Computed values

Task: estimate the r²SCAN result for Nb7VSi8O32 (space group Cm).
Answer: bulk elastic modulus 218 GPa

Task: estimate the r2SCAN+rVV10 result for PbCdSbAs (space group No. 9).
Answer: volume 32.6 Å³/atom

Q: What does r2SCAN+rVV10 give for the (213) surface of Pb5Bi3 (space group I4/mcm)?
A: The surface energy per unit area is 0.45 J/m².

Task: estimate the r²SCAN result for PtFe7N2 (space group No. 123).
Answer: bulk elastic modulus 207 GPa

Q: What does r²SCAN give for Be2Tb3Ge4 (space group No. 12)?
A: The E_f is -0.76 eV atom⁻¹.

Q: What does r2SCAN+rVV10 give for the (100) Mn7GeN2 surface (space group No. 225)?
A: The surface energy per unit area is 1.36 J/m².

Task: estimate the r²SCAN result for indium vanadate (space group No. 2).
Answer: volume 11.3 Å³/atom
Experiment gives InVO4 (Cmcm) a volume of 13.53 Å³/atom (diffraction).

Q: What does r²SCAN give for IrNd2 (space group No. 62)?
A: The modulus of elasticity in shear is 21 GPa and the Young modulus is 58 GPa.